Simulation summary

* Mg2NiPd (space group Fm-3m, #225): vdW-DF-C09 density of states within about 0.2 eV of the Fermi level 0.512 states/eV per atom, mean Fermi velocity 5.906 10⁵ m/s
* CaIr4Y (space group F-43m, #216): mBEEF density of states within about 0.2 eV of the Fermi level 0.882 states/eV per atom
* epsilon-NTi2: r2SCAN+SOC density of states within about 0.2 eV of the Fermi level 0.453 states/eV per atom
* SrPdAl3 (space group I4mm), +3.38% shear strain between [001] and [110]: HISS density of states within about 0.2 eV of the Fermi level 0.334 states/eV per atom, energy relative to the unstrained cell 2.251 meV/atom, shear stress 1.219 GPa
* Ti6SnSb2 (space group P-62m): GGA-PBEsol (remark: doubtful: the average over energy may be far from the value at the Fermi level itself, and can even change the other way) density of states within about 0.2 eV of the Fermi level 0.723 states/eV per atom
* 3R-TaSe2 (space group R3m), at 2 GPa: HISS density of states within about 0.2 eV of the Fermi level 0.611 states/eV per atom, mean Fermi velocity 3.479 10⁵ m/s
* AuIn2LaSi (space group Imm2, #44): LDA density of states within about 0.2 eV of the Fermi level 0.306 states/eV per atom
* AuCaSi (space group P-6m2, #187): HSEsol (remark: doubtful: it relaxed to a cell whose proportions differ from the given one's by over 8%) density of states within about 0.2 eV of the Fermi level 0.268 states/eV per atom, mean Fermi velocity 7.770 10⁵ m/s
* TaZr2Mo5 (space group I4/mmm): GGA-PBEsol density of states within about 0.2 eV of the Fermi level 0.839 states/eV per atom, shear modulus (Hill average) 71.06 GPa, Young's modulus (Hill average) 190.8 GPa, elastic constant C11 305.0 GPa, elastic constant C12 182.8 GPa, elastic constant C13 136.9 GPa
* LaIr2Zn2B (space group P4/mmm): HSE06 density of states within about 0.2 eV of the Fermi level 0.196 states/eV per atom
* As2Ba2Mn3O2 (space group I-4m2, #119): r²SCAN density of states within about 0.2 eV of the Fermi level 0.263 states/eV per atom, spin polarisation near the Fermi level -32.54 %, largest spin moment on one atom 4.149 μB
* BaGeNiSn2 (space group I4mm, #107): HSE06 density of states within about 0.2 eV of the Fermi level 0.296 states/eV per atom
* ZrHf2Mo (space group P4/mmm), on the lattice of ZrTi2Mo: LDA density of states within about 0.2 eV of the Fermi level 1.300 states/eV per atom, mean Fermi velocity 4.386 10⁵ m/s
* MnNi5 (space group Cmmm, #65): AM05 density of states within about 0.2 eV of the Fermi level 1.227 states/eV per atom, spin polarisation near the Fermi level -33.74 %, largest spin moment on one atom 3.181 μB
* PbSc2 (space group P63/mmc, #194): r²SCAN density of states within about 0.2 eV of the Fermi level 1.544 states/eV per atom
* Cu3La2Si (space group Pmm2, #25): GGA-PBEsol density of states within about 0.2 eV of the Fermi level 0.620 states/eV per atom, shear modulus (Hill average) 22.57 GPa, Young's modulus (Hill average) 61.91 GPa, Drude plasma energy (mean over directions) 3.119 eV, resistivity times mean free path, ρλ (mean over directions) 19.04 10⁻¹⁶ Ω m², Poisson's ratio (Hill average) 0.371
* SrAgIn (space group Imm2): SCAN density of states within about 0.2 eV of the Fermi level 0.531 states/eV per atom
* NiPtSi (space group P42/mmc, #131): r²SCAN density of states within about 0.2 eV of the Fermi level 0.345 states/eV per atom, Drude plasma energy (mean over directions) 6.121 eV, Drude plasma energy (in the basal plane) 5.255 eV, Drude plasma energy (along c) 7.559 eV, resistivity times mean free path, ρλ (mean over directions) 11.10 10⁻¹⁶ Ω m², resistivity times mean free path, ρλ (in the basal plane) 16.65 10⁻¹⁶ Ω m²
* CGaMn2 (space group P63/mmc, #194), on the lattice of Mo2GaC: LDA density of states within about 0.2 eV of the Fermi level 0.814 states/eV per atom, spin polarisation near the Fermi level -18.12 %, largest spin moment on one atom 2.054 μB; vs lab value: CGaMn2 (P63/mmc): ordered moment 1.51 μB (film, 150 nm, for Mn, 300 K, neutron diffraction)
* TiPtPdZn (space group I-4m2): LDA density of states within about 0.2 eV of the Fermi level 0.702 states/eV per atom, mean Fermi velocity 1.660 10⁵ m/s
* Co4FeMn (space group P6/mmm, #191): PBEsol+SOC (remark: doubtful) density of states within about 0.2 eV of the Fermi level 1.023 states/eV per atom, largest spin moment on one atom 2.818 μB, largest orbital moment on one atom, in size 0.047 μB
* Fe2Ga3Ti3 (space group P-62m, #189): HSE06 density of states within about 0.2 eV of the Fermi level 0.557 states/eV per atom, shear modulus (Hill average) 86.39 GPa, Young's modulus (Hill average) 218.6 GPa, elastic constant C11 268.1 GPa, elastic constant C12 116.1 GPa, elastic constant C13 89.30 GPa
* B19 AuTi martensite, +1.5% biaxial strain in the (001) plane, other dimensions held: AM05 density of states within about 0.2 eV of the Fermi level 1.144 states/eV per atom, mean Fermi velocity 2.795 10⁵ m/s, spin polarisation near the Fermi level 11.48 %, largest spin moment on one atom 0.426 μB, energy relative to the unstrained cell 8.156 meV/atom, mean in-plane stress, positive in tension 4.998 GPa; vs lab value: unstrained AuTi (orthorhombic Pmma): ordered moment 0.15 μB (for Ti, neutron diffraction)
* AgMgTe2 (space group Amm2, #38): LDA density of states within about 0.2 eV of the Fermi level 0.391 states/eV per atom, mean Fermi velocity 4.955 10⁵ m/s, Drude plasma energy (mean over directions) 3.502 eV, resistivity times mean free path, ρλ (mean over directions) 25.28 10⁻¹⁶ Ω m²